Task: estimate the GGA-PBE result for Ta3CoGa2C in Fd-3m, no. 227.
Answer: formation energy -0.50 eV per atom

Q: What does PBE+U give for CsGeVO4 in Pnma?
A: The formation energy is -2.24 eV per atom.

In experiments on RbAuBr4 (P21/c), the formation enthalpy is -497.5 kJ/mol (isoperibol solution calorimetry).
Task: estimate the PET-OMat-S (machine-learned potential) result for rubidium tetrabromoaurate(III) (RbAuBr4) in P21/c, no. 14.
Answer: formation energy -0.92 eV per atom

Q: What does PET-OMat-S (machine-learned potential) give for HgSnSTe in P4/mmm, no. 123?
A: The formation energy is -0.11 eV per atom.

Task: estimate the PBEsol+D3 result for Ag2CuAl in C2/c, no. 15 (remark: doubtful: it includes the strain energy of another functional's geometry).
Answer: formation energy -0.14 eV per atom

Q: What does r²SCAN give for tetragonal perovskite strontium tin oxide?
A: The formation energy is -2.51 eV per atom.

Task: estimate the PET-OMAD-S (machine-learned potential) result for Ag2CuSb in Pmn21, no. 31.
Answer: formation energy 0.08 eV per atom

Q: What does GGA-PBE give for Na2O6IBr in Cm, no. 8 (remark: doubtful: it includes the strain energy of another functional's geometry)?
A: The formation energy is -0.60 eV per atom.